Crystal; Space group; System; Theory; Cell volume per atom [A^3/atom]; experiment
TaGeSi; #107; -2% uniaxial strain parallel to [110]; DFT-PBEsol; 14.9; -
Ge₃STe₂; #139; -; PET-OMAD-S (machine-learned potential); 23.6; -
Pb6S5Se; C2/m; at 4 GPa; DFT-PBEsol; 24.5; -
Nb₃VCN₃; #25; -2% uniaxial strain parallel to [010]; DFT-PBE; 10.4; -
Sr₂Zn₂MnF₁₂; #2; -; PBE+U; 14.1; -
Cs₂SnPbCl₃Br₃; #6; at 3 GPa; DFT (LDA); 30.3; -
O3-NaRhO₂; -; biaxially strained by -0.75% in the (0001) plane; DFT-PBEsol; 10.6; unstrained NaRhO2 (R-3m): volume 10.75 Å³/atom (diffraction)
tungsten disulphide; #194; biaxially strained by -3% in the (0001) plane; DFT (LDA); 16.3; unstrained WS2 (P63/mmc): volume 17.68 Å³/atom (diffraction)
chalcopyrite CuInSe2; I-42d; -; WC; 24.9; volume 24.30 Å³/atom (293 K, diffraction)
Ru₄Co₃; #146; at 10 GPa; MACE-MPA-0 (machine-learned potential); 12.2; -
Au₂AgSn; #187; biaxially strained by +2% in the (0001) plane; PET-OMAD-S (machine-learned potential); 21.6; -
PtNi₂; #12; -; EAM (force field); 11.8; -
Cu₂NiSn; #38; +0.75% uniaxial strain parallel to [100]; PET-OMAD-S (machine-learned potential); 13.3; unstrained Cu2NiSn (Fm-3m): volume 13.26 Å³/atom (diffraction)
Ta₂WSi₆; #21; -; DFT-PBEsol; 14.0; -
InAlS₃; #194; -; DFT (LDA); 20.0; -
WCuAl₁₀; #148; -; DFT-PBEsol; 15.3; -
CaPbF₄; #166; -; DFT (r2SCAN); 15.1; -
Ga3ScAl2N6; P31m; -; PET-MAD-S 1.6 (machine-learned potential); 11.5; -
spinel cadmium thioaluminate; -; -; DFT-PBEsol; 19.2; CdAl2S4 (I-4): volume 22.82 Å³/atom (diffraction)
SnPtS₂Te₂; #8; -; DFT-PBEsol; 25.9; -
In2AlP2Sb; I-4m2; -0.75% biaxial strain in the (001) plane; DFT (r2SCAN); 26.3; -
SnSb₂O₆; #146; +1% uniaxial strain parallel to [112̄0]; PBE+D3(BJ); 15.0; -
WMo; #166; at 3 GPa; DFT-PBEsol; 15.8; -
cubic SrRuO3; Pm-3m; -; DFT-PBEsol; 12.0; SrRuO3 (Pnma): volume 12.08 Å³/atom (diffraction)